InGa4Al2As7 (space group R3m) by PBE0+SOC -> calculated electronic band gap 1.6 eV
Sc2PdCuAl4 (space group Amm2) by HSE -> calculated electronic band gap 0.0 eV
BaSrAuSb (space group F-43m) by GGA-PBEsol -> V/N 31 Å3/atom
RhIr7 (space group Fm-3m) by PET-OMat-S (machine-learned potential) (remark: without LO-TO splitting) -> highest phonon wavenumber at q = 0 (without LO–TO splitting) 208 cm^-1
ordered Hf0.5Zr0.5As0.5P0.5 (space group P-6m2) by rSCAN -> density of electronic states g(E) within roughly 0.2 eV on either side of the Fermi level 0.259 states/eV per atom
fluorite TiO2 (space group Fm-3m) by SCAN+rVV10 -> V/N 9 Å3/atom [expt.: TiO2 (P42/mnm): volume = 10.41 Å³/atom (diffraction)]
Hf3S5Te (space group P31m) by r2SCAN+rVV10 (remark: without LO-TO splitting) -> highest phonon wavenumber at q = 0 (without LO–TO splitting) 319 cm^-1
ordered WGe0.2Si0.8 (space group P4/mmm) by PET-MAD-S 1.6 (machine-learned potential) (remark: without LO-TO splitting) -> highest phonon wavenumber at q = 0 (without LO–TO splitting) 301 cm^-1
La4In4SeS (space group C2/m) by r2SCAN+rVV10 -> E_form -1.3 eV atom⁻¹
Hf2Si (space group I4/mcm), ε_[110] = +2%, uniaxial by GGA-PBEsol -> lowest optical phonon frequency at Γ (imaginary shown as negative) 104.8 cm^-1
Mo2W2Se7S (space group Cm) by rVV10 -> calculated electronic band gap 0.8 eV
BSi2P (space group I-42d), at a pressure of 4 GPa by HSE (remark: without LO-TO splitting) -> highest phonon wavenumber at q = 0 (without LO–TO splitting) 808 cm^-1
Na2LaYTe4 (space group P2/m) by DD-RSH-CAM -> calculated electronic band gap 2.2 eV
GeSSe (space group Pmn2_1) by r2SCAN+D3(BJ) -> lowest optical phonon frequency at Γ (imaginary shown as negative) 25.45 cm^-1
ordered ZnSe0.25S0.5Te0.25 (space group Cm) by DD-RSH-CAM -> calculated electronic band gap 2.1 eV
ZrMoW2N2 (space group Amm2) by HSE -> V/N 13 Å3/atom
Hf4S5Te3 (space group P3m1), on the lattice of Ti4S5Te3 by r2SCAN+rVV10 -> density of electronic states g(E) within roughly 0.4 eV on either side of the Fermi level 0.258 states/eV per atom
AgCuSn (space group I4/mmm) by GGA-PBEsol (remark: without LO-TO splitting) -> highest phonon wavenumber at q = 0 (without LO–TO splitting) 182 cm^-1
ordered In0.5Al0.5P (space group P3m1), -1.5% equibiaxial strain in (0001) by PBEsol+D3(BJ) -> calculated minimum vertical band gap 1.736 eV [expt.: In0.5Al0.5P (alloy, F-43m): smallest direct gap = 2.69 eV (film, 5 K)]
Zn4Te3Se (space group P-43m) by r²SCAN -> density 5.548 g/cc, ⟨dNN⟩ 2.552 Å, lattice parameter a 6.004 Å, average distance between Te and its 4 nearest neighbours 2.634 Å, average distance between Se and its 4 nearest neighbours 2.504 Å
CaLaPd2As2 (space group C2/m) by HSE -> calculated electronic band gap 0.0 eV
InAu2Al (space group P4/mmm) by optB86b-vdW -> calculated electronic band gap 0.0 eV
Au2GeSTe2 (space group P3m1), on the lattice of In2GeSTe2 by M06-SX -> calculated electronic band gap 0.0 eV
Ta3VC2 (space group Pm) by r²SCAN -> density of electronic states g(E) within roughly 0.2 eV on either side of the Fermi level 0.300 states/eV per atom, direction-averaged ωp 3.254 eV, orientation-averaged ρλ product 22.36 10⁻¹⁶ Ω m²